{"formula": "ScAu2AgGa2", "sg": "P-3m1", "case": "Zr_Sc, 1 in every 6 substituted", "xc": "r2SCAN", "lattice constant a [Å]": 4.451, "lattice constant c [Å]": 6.188, "mean distance from the doped site to its 14 nearest neighbours [Å]": 3.015, "change in volume per atom [%]": 0.097}
{"formula": "CdAs2", "sg": "I4_122", "case": "Pt_Cd, 1 in every 8 substituted", "xc": "r2SCAN", "lattice constant a [Å]": 7.988, "lattice constant c [Å]": 4.690, "mean distance from the doped site to its 4 nearest neighbours [Å]": 2.478, "change in volume per atom [%]": -1.919}
{"formula": "SrAu3", "sg": "R-3m", "case": "(11-20) face, 4.7 Å thick film", "xc": "r2SCAN", "surface energy [J/m2]": 0.76}
{"formula": "SrInB2O6", "sg": "R-3", "case": "neutral V_Sr, calculated in a cell of 40 atoms", "xc": "r2SCAN", "mean outward shift of the defect site's first shell of neighbours [Å]": 0.072, "largest shift of a host atom [Å]": 0.074}
{"formula": "Si3CGe2", "sg": "P3m1", "case": "neutral V_Ge (site 1 of 2), calculated in a cell of 24 atoms", "xc": "PBEsol", "mean outward shift of the defect site's first shell of neighbours [Å]": -0.492, "largest shift of a host atom [Å]": 0.516}
{"formula": "NbWTi2O8", "sg": "Cmm2", "xc": "PBEsol+DMFT", "largest lasting moment of a d shell in the paramagnet [μB]": 0.159, "largest instantaneous moment of a d shell [μB]": 1.409}
{"formula": "SrNi10Au2B6", "sg": "P1", "case": "two dopants in close proximity", "xc": "PBEsol", "density of states within about 0.4 eV of the Fermi level [states/eV per atom]": 0.457, "interaction energy of the pair (negative for attraction) [eV]": -0.030}
{"formula": "Ta2Nb7", "sg": "C2/m", "case": "(010) face, 4.6 Å thick film", "xc": "HSE06", "work function [eV]": 4.51}
{"formula": "Zn4SnGeO8", "sg": "C2/m", "case": "neutral V_O (next to 1 Sn and 3 Zn), 28-atom supercell, referenced to the pure elements", "xc": "BLYP", "remark": "doubtful: it includes the strain energy of another functional's geometry", "formation energy [eV]": 3.15}
{"formula": "LaScP", "sg": "I4/mmm", "case": "(100) face, 6.3 Å thick film", "xc": "r2SCAN+SOC", "work function [eV]": 3.00}
{"formula": "Sc6MoAs2", "sg": "P-62m", "case": "Ta_Sc (12-fold site), 1 in every 18 substituted", "xc": "HLE17", "density of states within about 0.4 eV of the Fermi level [states/eV per atom]": 0.957}
{"formula": "Sr3Ga2O6", "sg": "I4/mmm", "xc": "MS1", "hole mass (harmonic mean over directions) [m_e]": 1.121}
{"formula": "SrPdIn", "sg": "P-62m", "xc": "PBEsol", "remark": "without LO-TO splitting", "highest zone-center phonon [cm-1]": 146}
{"formula": "In3PAs2", "sg": "P-3m1", "case": "(10-10) face, 10.2 Å thick film", "xc": "HSE06", "calculated band gap [eV]": 0.00, "measured": "bulk In3PAs2 (alloy, F-43m): band gap 0.7 eV (0 K, transmission edge and photoluminescence)"}
{"formula": "rock-salt InAs", "sg": "Fm-3m", "case": "Te_As, 1 in every 16 substituted", "xc": "mBEEF", "remark": "doubtful: it includes the strain energy of another functional's geometry", "substitution energy [eV]": -0.48}
{"formula": "Sr5Se4Te", "sg": "I4/m", "case": "(001) surface, 9.4 Å film", "xc": "PBEsol", "calculated band gap [eV]": 2.06}